Calculated properties

Calculations on ordered GaTe$_{0.25}$Se$_{0.5}$S$_{0.25}$ in P2/m with HSE06@PBE yield a computed direct band gap of 1.455 eV. As measured, bulk Bi2Se2Te (alloy, R-3m) has a band gap of 0.25 eV (ARPES at 10-80 K). With HSE06@PBE, we obtain for a sheet of tetradymite-type Bi$_2$Se$_2$Te (1-layer-thick film) a computed direct band gap of 1.835 eV. With r2SCAN, we obtain for the Sr$_2$HfSiO$_6$(1 1 0) surface in Fm-3m (10.9 Å thin film) a computed direct band gap of 1.753 eV. Calculations on the SrCaSn(0 1 0) surface in Pnma (10.3 Å thin film) with HSE06@PBE yield a computed direct band gap of 0.554 eV. In the lab, bulk SnSe (Pnma) shows a smallest direct gap of 1.3 eV (bulk). Calculations on the NaCl-type tin monoselenide(1 1 0) surface (12.6 Å thin film) with PBEsol yield a computed direct band gap of 0.365 eV. As measured, bulk Zr0.5Ti0.5O2 (alloy, Pbcn) has a band gap of 3.65 eV (diffuse reflectance at room temperature). Calculations on the ordered Zr$_{0.5}$Ti$_{0.5}$O$_2$(0 0 1) surface in P2$_1$ (5.1 Å thin film) with RPBE yield a computed direct band gap of 2.829 eV. Calculations on a sheet of BiSb$_3$Se$_3$Te$_3$ in Pm (thickness of 3 layers) with revPBE+D3(BJ) (remark: doubtful: the gap is so narrow that the bands may be crossed or inverted) yield a computed direct band gap of 0.141 eV. With HSE06@PBE, we obtain for the anti-Ruddlesden-Popper Sr$_4$Sb$_2$O(1 0 0) surface (9.9 Å thin film) a computed direct band gap of 0.891 eV. Calculations on ordered Mg$_{0.5}$Hg$_{0.5}$Se$_{0.5}$Te$_{0.5}$ in P3m1 with HSEsol yield a computed direct band gap of 0.623 eV. Calculations on a sheet of SnPt$_2$S$_3$Se$_3$ in Cm (thickness of 2 layers) with HSE06@PBE yield a computed direct band gap of 1.740 eV. Calculations on the Na$_6$PbO$_5$(1 0 0) surface in I4mm (11.7 Å thin film) with HSE06 yield a computed direct band gap of 0.872 eV. With HSE06@PBE, we obtain for Be$_3$Zn$_3$S$_4$Se$_2$ in Cm a computed direct band gap of 3.955 eV. With HSE06@PBE, we obtain for a (110) film of boron nitride (≈9-Å-thick layer) a computed direct band gap of 4.235 eV. Calculations on a sheet of GeSb2Se4 in R3m (1 layer) with LDA (remark: doubtful: the gap is so narrow that the bands may be crossed or inverted) yield a computed direct band gap of 0.406 eV. Calculations on the ordered In$_{0.5}$Ga$_{0.5}$As$_{0.5}$Sb$_{0.5}$(11-20) surface in P3m1 (6.5 Å thin film) with PBEsol yield a computed direct band gap of 1.062 eV. With HSE06, we obtain for a sheet of BiSbTe$_3$ in C2/m (1-layer-thick film) a computed direct band gap of 1.372 eV. When bulk CdCl2 (R-3m) is measured, the band gap is 6.4 eV (single crystal, near-normal-incidence reflectance). With PBE0@PBE, we obtain for a sheet of CdCl2 in R-3m (1 layer) a computed direct band gap of 6.027 eV. With HSE06@PBE, we obtain for a (110) film of thallium(I) iodide (≈15-Å-thick layer) a computed direct band gap of 2.230 eV. Calculations on the cotunnite-type strontium hydride(0 0 1) surface (18.0 Å thin film) with HSE06@PBE yield a computed direct band gap of 4.011 eV. Calculations on the InAl$_2$P$_2$As(1 0 0) surface in Imm2 (4.0 Å thin film) with HSE06@PBE yield a computed direct band gap of 2.761 eV. Calculations on CdPb3O4 in P4mm with LDA yield a computed direct band gap of 1.510 eV. With HSE06@PBE, we obtain for ordered Ge$_{0.5}$Si$_{0.5}$O$_2$ in P2$_1$ a computed direct band gap of 6.104 eV. With r2SCAN, we obtain for the germanium(0 0 1) surface in P4$_3$2$_1$2 (H-passivated thin film, t = 7.0 Å) a computed direct band gap of 1.907 eV. With r2SCAN, we obtain for the In$_2$AlAsSb$_2$(11-20) surface in P3m1 (6.7 Å thin film) a computed direct band gap of 0.731 eV. Experimentally, CdS (P63mc) has a band gap of 2.42 eV (hexagonal). With HSE06@PBE, we obtain for wurtzite CdS in P63mc a computed direct band gap of 1.997 eV. In experiments on bulk BaS (NaCl type, Fm-3m), the smallest direct gap is 3.94 eV (single crystal, 2 K, direct gap at X point). Calculations on the rock-salt barium sulfide(1 1 0) surface in Fm-3m (6.7 Å thin film) with PBE+D3(BJ) yield a computed direct band gap of 1.192 eV. In the lab, In0.5Al0.5N (alloy, wurtzite, P63mc) shows an optical gap of 2.56 eV (film, sputtered on sapphire, degenerate n-type 10^20-10^21 cm-3, Burstein-Moss shifted). Calculations on the ordered In$_{0.5}$Al$_{0.5}$N(11-20) surface in P3m1 (5.0 Å thin film) with PBE+D3 yield a computed direct band gap of 0.671 eV. With HSEsol, we obtain for BiSb$_5$Te$_9$ in Cm a computed direct band gap of 0.377 eV. As measured, bulk InSb (ZnS type, F-43m) has a band gap of 0.17 eV (298 K). With LDA, we obtain for the (110) surface of zinc-blende InSb in F-43m (13.8 Å film) a computed direct band gap of 0.505 eV. Calculations on InGaSSe in P3m1 with LDA yield a computed direct band gap of 0.496 eV. Calculations on TiGe2O6 in C2 with r²SCAN+rVV10 yield a computed direct band gap of 4.841 eV. Calculations on ordered Sn$_{0.5}$Ge$_{0.5}$Se$_{0.75}$Te$_{0.25}$ in Pm with PBE0@PBE yield a computed direct band gap of 1.438 eV.